When Ca8 Cr3 O24 Rh1 V4 (#2) is calculated with r2SCAN+U (remark: the magnetic order is undecided), the magnetization M is 0.07 μB/atom.

When Al4 O11 Y4 (#1) is calculated with r2SCAN meta-GGA, the computed band gap is 2.20 eV.

When Al9 Co2 Sr1 (#191) is calculated with DFT (PBEsol), the minimum eigenvalue of the electron-phonon resistivity tensor ρe-ph at 300 K is 8.81 micro-ohm cm, the ratio of the resistivity along the least conductive direction to that along the most conductive is 1.95, the phonon contribution to the electrical resistivity at 77 K (Ziman formula) is 1.56 micro-ohm cm, the temperature coefficient of the phonon-limited resistivity at 300 K is 0.391 % per K, the Drude relaxation time at 300 K is 34.5 fs and the Drude plasma frequency ωp from PBEsol is 3.30 eV.

When H6 Hf1 Sc2 (#164) is calculated with Meep, on r2SCAN+D4, the wire-grid polarizer extinction ratio at 248 nm is 19.0 dB and the wire-grid polarizer transmittance at 248 nm is 43 %.

We ran r2SCAN meta-GGA on Hf2 Ir1 Rh3 Zn2 (#224) and found that its formation energy per atom is -0.89 eV/atom.

When the wurtzite BeO(11-20) surface is calculated with r2SCAN+rVV10, the E_surf is 1.84 J m⁻².

We ran r2SCAN+rVV10 on tetragonal TlReO₄ and found that its shear modulus G is 8 GPa and its Young's modulus of elasticity is 22 GPa.

When Hf2Zr3AlSi2N (C2/c) is calculated with r2SCAN meta-GGA, the ρph(300 K) along the best-conducting direction (r2SCAN) is 85.25 micro-ohm cm, the resistivity anisotropy ρ_max/ρ_min (r2SCAN) is 1.67, the phonon contribution to the resistivity at 77 K (Ziman formula, r2SCAN meta-GGA) is 16.12 micro-ohm cm, the phonon-limited temperature coefficient of resistivity α (r2SCAN, 300 K) is 0.372 % per K, the r2SCAN Drude scattering time τ at 300 K is 10.4 fs and the Drude plasma frequency calculated with r2SCAN is 2.11 eV.

When Al2 Ni2 O7 (#12) is calculated with r2SCAN meta-GGA, the average volume per atom is 11.0 Å³/atom.

When nordenskiöldine (CaSn(BO₃)₂) is calculated with r2SCAN meta-GGA, the average volume per atom is 11.0 Å³/atom. As measured, it has a volume of 10.96 Å³/atom (diffraction).

When B4 Ba1 O7 (#155) is calculated with HSE06 hybrid DFT, the computed minimum direct energy gap is 6.26 eV.

When BiAu2SbTe2 (Cc) (temperature: 300) is calculated with Boltzmann equation in PET-MAD, on a structure that the potential relaxed and DFT didn't, the average κL at 300 K (MLIP, BTE) is 0.97 W/m·K, the MLIP-BTE lattice thermal conductivity κL in the best-conducting direction at 300 K is 1.26 W/m·K, the min. principal κL (300 K, BTE, MLIP) is 0.62 W/m·K, the max-to-min anisotropy ratio of the phonon thermal conductivity at 300 K from BTE calculations with a machine-learned force field is 2.05, the MLIP-BTE average κ_lat at 300 K with no isotope scattering is 0.97 W/m·K and the mean ratio of phonon linewidth to phonon frequency at 300 K from the Boltzmann equation with MLIP force constants is 2.15 %.

When the Bi1 In1 Sn1(10-10) surface (#194) is calculated with r2SCAN+rVV10, the E_surf is 0.50 J m⁻².

We ran G0W0 with spin-orbit coupling on orthorhombic SrPbO₃ and found that its computed band gap is 1.55 eV. In experiments on it, the band gap is 1.76 eV (optical).

When Pd3 Ti1 (#139) is calculated with DFT (PBEsol), the resistivity–MFP product is 14.9 10⁻¹⁶ Ω m², the minimum ρλ over the transport axes is 13.8 10⁻¹⁶ Ω m², the worst-axis ρλ product is 15.5 10⁻¹⁶ Ω m² and the transport spin polarisation Pt (negative for minority spin) is 0.00 %.

We ran r2SCAN meta-GGA on Li1 Nd2 O3 (#71) and found that its ρ is 7.08 g/cm3, its E_compound − E_competing phases is 0 meV/atom and its total density of states (TDOS) at EF is 0.19 per eV per atom.